Calculated properties

When the (211) surface of B2 LaIn is calculated with r²SCAN+rVV10, the γ_surf is 1.03 J/m2.
When RbLaV2O7 [P63/mmc] is calculated with DFT-r2SCAN, the density ρ is 3.05 g/cc, the energy above the lowest-energy combination of other phases is 58 meV atom⁻¹ and the cohesive energy of the solid is 5.97 eV per atom.
When CuGaO2 grown at 600 °C (anion share 0.6, Cu share 1) with Zn at a doping level of 10^19.6 cm⁻³ is calculated with our DFT code (r²SCAN), the log₁₀(p/cm⁻³) is 18.89, the acceptor energy level is 0.452 eV and the thermodynamic supersaturation is -0.295 eV.
When AuThNTe [P4/nmm, tetragonal] is calculated with r²SCAN+rVV10, the theoretical smallest direct gap is 0.91 eV.
When the (100) surface of Zr2Ir9Pt4Al5 [P4/mmm, tetragonal] is calculated with DFT-r2SCAN, the γ_surf is 2.44 J/m2.
When MgTi3C2 [P63/mmc, hexagonal] is calculated with DFT-r2SCAN, the theoretical VBM–CBM gap is 0.00 eV.
We ran DFT (LDA) on ordered RbBa0.5Ca0.5F3 [P21, monoclinic] and found that its mean atomic volume is 18.6 Å³/atom.
We ran r²SCAN+rVV10 on ZrCu2Zn [Fm-3m, cubic] and found that its ΔHf is -0.25 eV per atom.
When Si: the Si(001) surface with 1 B, 1 Cl and 2 Si added, structure 4af86b is calculated with DFT-r2SCAN, the total energy change from the initial state is -0.50 eV.
When La2O2Te [I4/mmm, tetragonal] is calculated with r²SCAN+rVV10, the magnetic moment per atom is 0.00 μ_B/atom.
When Ni2In2Ga [P-3m1, trigonal] is calculated with DFT-r2SCAN, the ΔHf is -0.28 eV per atom.
We ran our DFT code (r²SCAN) on the GaP/Si heterojunction with cation–Si interface bonds and +1% strain in the Si (remark: positive if it keeps its carrier in the second material) and found that its valence-band offset ΔEv is 0.737 eV and its ΔEc is 0.348 eV.
In the lab, Cs2AgInCl6 (Fm-3m) shows a volume of 28.68 Å³/atom (213 K, diffraction). When Cs2AgInCl6 double perovskite [Fm-3m] is calculated with r²SCAN+rVV10, the mean atomic volume is 28.3 Å³/atom.
When BiSeI [P3m1, trigonal] is calculated with r²SCAN+rVV10, the magnetic moment per atom is 0.00 μ_B/atom.
We ran DFT-r2SCAN on AgBe71 [P-62m, hexagonal] and found that its ΔHf is 0.02 eV per atom.
We ran r²SCAN+rVV10 on the (100) surface of RhTaO4 [I41md, tetragonal] and found that its γ_surf is 1.48 J/m2.
We ran our DFT code (PBEsol) on Ru: the Ru(0001) surface with 1 F and 2 H added, structure 93ef1a and found that its total energy change from the initial state is -3.74 eV.
We ran DFT-r2SCAN on the (001) surface of Lu3AcIr4 [P4/mmm] and found that its γ_surf is 0.74 J/m2.
We ran r²SCAN+rVV10 on ordered Cd0.6Zn0.4Cl2 [R-3m, rhombohedral] and found that its mean atomic volume is 29.1 Å³/atom.
In experiments on Hg3Te2Br2 (I213), the density is 7.59 g/cm³ (cubic, calculated from X-ray cell). We ran r²SCAN+rVV10 on Hg3Te2Br2 [I213] and found that its density ρ is 7.69 g/cc, its energy above the lowest-energy combination of other phases is -57 meV atom⁻¹ and its cohesive energy of the solid is 1.87 eV per atom.
We ran DFT-HSE06 on YAuTe2 [R-3m, rhombohedral] and found that its theoretical VBM–CBM gap is 1.50 eV.
We ran DFT-r2SCAN on Rb3Cd2Cl2F5 [I4/mmm, tetragonal] and found that its theoretical smallest direct gap is 4.42 eV.
We ran VASP (PBEsol) on GaAs doped to 10^17.4 cm⁻³ with zinc and grown at 520 °C with the anion chemical potential a fraction 0.5 of the way from the anion-poor to the anion-rich limit (remark: an upper limit) and found that its decimal logarithm of the compensation charge density in cm⁻³ is 12.
We ran DFT-r2SCAN on the (0001) surface of TiRe4OsN2 [R-3m, rhombohedral] (different surface termination) and found that its γ_surf is 2.97 J/m2.
We ran DFT-r2SCAN on an interstitial H atom in HfV2Ga4 [I4/mmm, tetragonal] and found that its binding energy Eb of one inserted H atom is -0.54 eV, its ΔV_rel(H_i) is 2.6 Å3 and its difference in total cell magnetic moment (with minus without one interstitial H atom) is 0.00 μB.
We ran r²SCAN+rVV10 on LiLa2Ru [Fm-3m] and found that its ΔHf is -0.09 eV per atom.
We ran DFT-HSE06 on CaThN2 [I41/amd, tetragonal] and found that its theoretical smallest direct gap is 1.93 eV.
We ran DFT-r2SCAN on the (331) surface of Heusler MgNi2Sb (without spin polarization) and found that its γ_surf is 0.97 J/m2.
We ran DFT-r2SCAN on the (0001) surface of Pt2Si3 [P63/mmc, hexagonal] and found that its WF is 4.34 eV.
We ran r²SCAN+U on KCo3O6 [P-31m, trigonal] and found that its ΔHf is -1.24 eV per atom.
When the (01-11) surface of Cd3I2 [P-3m1, trigonal] is calculated with r²SCAN+rVV10, the valence band maximum below the vacuum level is 5.26 eV.
When RbGaF4 [Pmmn, orthorhombic] is calculated with DFT-r2SCAN, the mean atomic volume is 14.6 Å³/atom.